Simulation summary

crystal  symmetry  theory  volume per atom [Å^3/atom]  measured
Pb(PF6)2  P-4m2  r2SCAN+rVV10  14.0  -
K<sub>3</sub>Tl<sub>3</sub>HgBr<sub>8</sub>  R-3m, no. 166  r2SCAN+rVV10  37.0  -
La<sub>2</sub>MgN<sub>2</sub>I<sub>2</sub>  I4/mmm, no. 139  r2SCAN+rVV10  24.0  -
Ca<sub>2</sub>Pt<sub>2</sub>Ga  Immm, no. 71  DFT-r2SCAN  21.1  -
Ba<sub>3</sub>Pt<sub>4</sub>Bi<sub>4</sub>  P-1, no. 2  r2SCAN+rVV10  28.9  -
Rb<sub>3</sub>CaMg<sub>2</sub>F<sub>9</sub>  P-3m1, no. 164  DFT-r2SCAN  14.6  -
RbLiTl2Te2  Pmc21  r2SCAN+rVV10  34.7  -
ScZnGa2  Cmcm  DFT-r2SCAN  17.1  -
NaLiTi2O4  P1  r2SCAN+U  10.3  -
Ag<sub>5</sub>(SeO<sub>4</sub>)F<sub>2</sub>  Amm2, no. 38  DFT-r2SCAN  15.7  -
YSc2Ga9  P4/mmm  DFT-r2SCAN  17.6  -
LaPdGe  I4<sub>1</sub>md, no. 109  DFT-r2SCAN  23.2  -
Rb<sub>2</sub>NaAgSe<sub>2</sub>  Ibam, no. 72  r2SCAN+rVV10  28.7  -
Rb3Mo10O30  C2/m  r2SCAN+U  14.8  -
Ni<sub>2</sub>RhSb  C2/m, no. 12  DFT-r2SCAN  13.5  -
Tl<sub>2</sub>MoSCl<sub>5</sub>  I4mm, no. 107  r2SCAN+U+rVV10  25.5  -
RbNa<sub>6</sub>Hg<sub>4</sub>  P-6m2, no. 187  DFT-r2SCAN  31.1  -
Cs<sub>2</sub>RbSn<sub>2</sub>I<sub>7</sub>  I4/mmm, no. 139  r2SCAN+rVV10  48.6  -
HfZrMnRh  P4mm  DFT-r2SCAN  16.5  -
CuZrI<sub>6</sub>  C2, no. 5  r2SCAN+U+rVV10  38.2  -
Na2SrOsCl8  P2/m  r2SCAN+rVV10  26.2  -
Ba<sub>4</sub>P<sub>3</sub>  Pbam, no. 55  r2SCAN+rVV10  33.5  -
Sr<sub>2</sub>MnPt<sub>4</sub>Ga<sub>3</sub>  P-4m2, no. 115  DFT-r2SCAN  19.6  -
HfTaNiSi<sub>2</sub>  C2/m, no. 12  DFT-r2SCAN  14.7  -
BaNiSn2  R-3m  DFT-r2SCAN  27.1  -
FeCoRhPt  I-4m2  DFT-r2SCAN  13.3  -
Hf2ZrTiN  P4/mmm  DFT-r2SCAN  17.8  -
C<sub>28</sub>H<sub>26</sub>N<sub>4</sub>NiS<sub>4</sub>  P-1, no. 2  r2SCAN+rVV10  10.2  -
Ac(NO<sub>3</sub>)<sub>2</sub>Br  C2/c, no. 15  DFT-r2SCAN  16.0  -
KLiGeO<sub>3</sub>  Cmcm, no. 63  DFT-r2SCAN  12.0  -
AsPO5  C2/c  DFT-r2SCAN  10.6  AsPO5 (P212121): volume = 11.14 Å³/atom (diffraction)
Y<sub>5</sub>NiIn<sub>2</sub>  Pbam, no. 55  DFT-r2SCAN  26.8  -